DFT results

At the DFT-HSE06 level, GaIn2P2Sb (space group P3m1, No. 156) shows a cell volume per atom of 27 A^3/atom.

At the DFT-r2SCAN level, β-gallium sesquioxide (space group C2/m, No. 12) shows a cell volume per atom of 11 A^3/atom. Experiment gives Ga2O3 (C2/m) a volume of 10.44 Å³/atom (273 K, diffraction).

At the DFT-r2SCAN level, Ti3Cu2 (space group I4/mmm) (at 2 GPa) shows a cell volume per atom of 15 A^3/atom.

According to MACE-MPA-0+D3(BJ) (machine-learned potential), monoclinic dicopper tin trisulfide (ε_[001] = -1%, uniaxial) has a cell volume per atom of 19 A^3/atom. Measurements on unstrained Cu2SnS3 (Cc) find a volume of 20.11 Å³/atom (diffraction).

At the DFT-PBEsol level, AgNO3 (space group R-3c) shows a cell volume per atom of 9 A^3/atom. As measured, AgNO3 (Pbca) has a volume of 12.97 Å³/atom (diffraction).

According to SevenNet-l3i5 (machine-learned potential), Heusler TiRu2Ga (space group Fm-3m) has a cell volume per atom of 14 A^3/atom.

At the DFT-HSE06 level, Sr2Mg3O5 (space group Immm) shows a cell volume per atom of 13 A^3/atom.

According to PET-OMat-S (machine-learned potential), Ga2Al2PAs3 (space group Fmm2) (+0.75% biaxial strain in the (001) plane) has a cell volume per atom of 23 A^3/atom.

According to rVV10, Hf2S6Sn (space group C2/m, No. 12) has a cell volume per atom of 23 A^3/atom.

According to DFT-r2SCAN, MgO4Zn3 (space group Cmmm, No. 65) (ε_[100] = -1.6%, uniaxial) has a cell volume per atom of 10 A^3/atom.

At the DFT-PBEsol level, LaPdCu2 (space group R3m) shows a cell volume per atom of 19 A^3/atom.

At the vdW-DF3-opt1 level, AlC2Mo2Ti (space group P6_3/mmc, No. 194) shows a cell volume per atom of 12 A^3/atom.

According to DFT-PBEsol, AlAs6In6Sb (space group R3m, No. 160) (at 1 GPa) has a cell volume per atom of 28 A^3/atom.

According to DFT-r2SCAN, Y6PdPtAg4 (space group I4/mmm) has a cell volume per atom of 23 A^3/atom.

At the PET-OMAD-S (machine-learned potential) level, GaHf3Rh6Zn2 (space group Immm, No. 71) (at 5 GPa) shows a cell volume per atom of 15 A^3/atom.

According to DFT-r2SCAN, La3Sb2Se2Y (space group Pm, No. 6) has a cell volume per atom of 31 A^3/atom.

At the DFT-r2SCAN level, LaPt3Al2 (space group P6/mmm) shows a cell volume per atom of 18 A^3/atom.

At the DFT-r2SCAN level, Ag3NbS2Se2 (space group Cmm2) shows a cell volume per atom of 29 A^3/atom.

According to SCAN, ScAl7N8 (space group P3m1) has a cell volume per atom of 11 A^3/atom.

At the BEEF-vdW level, Ta2WMoC4 (space group Amm2) shows a cell volume per atom of 11 A^3/atom.

According to r²SCAN+D3(BJ), O8ScV2Y (space group I-4, No. 82) has a cell volume per atom of 11 A^3/atom.

According to DFT-r2SCAN, AsVO4 (space group I41/amd) has a cell volume per atom of 12 A^3/atom.

According to PET-OMat-S (machine-learned potential), GaAlNAs (space group Cc) has a cell volume per atom of 16 A^3/atom.

According to PET-OMAD-S (machine-learned potential), zincblende GeSi (at 4.5 GPa) has a cell volume per atom of 20 A^3/atom.

According to vdW-DF, cadmoselite (cadmium(II) selenide) (+2% biaxial strain parallel to (10-10)) has a cell volume per atom of 31 A^3/atom. In the lab, unstrained CdSe (P63mc) shows a volume of 28.05 Å³/atom (diffraction).

At the PET-OMAD-S (machine-learned potential) level, MoNbTaW (space group F-43m, No. 216) shows a cell volume per atom of 16 A^3/atom.

According to DFT (LDA), Sc2Si (space group P6_3/mmc, No. 194) has a cell volume per atom of 18 A^3/atom.

According to rev-vdW-DF2, 1T-hafnium(IV) sulfide (ε_[1-100] = +1%, uniaxial) has a cell volume per atom of 22 A^3/atom.

At the DFT (LDA) level, ZnIn2SnN4 (space group I-4) shows a cell volume per atom of 14 A^3/atom.

According to GAM, alpha-ThSi2-type LaSi2 (space group I41/amd) (remark: doubtful: it relaxed to a cell whose proportions differ from the given one's by over 8%) has a cell volume per atom of 20 A^3/atom.

At the DFT-PBEsol level, D022 VPd3 (space group I4/mmm) (-1% biaxial strain in the (001) plane) shows a cell volume per atom of 14 A^3/atom. In the lab, unstrained VPd3 (I4/mmm) shows a volume of 14.34 Å³/atom (diffraction).

According to DFT (LDA), cubic zirconium(IV) oxide (space group Fm-3m, No. 225) has a cell volume per atom of 11 A^3/atom. Experimentally, it has a volume of 10.99 Å³/atom (diffraction).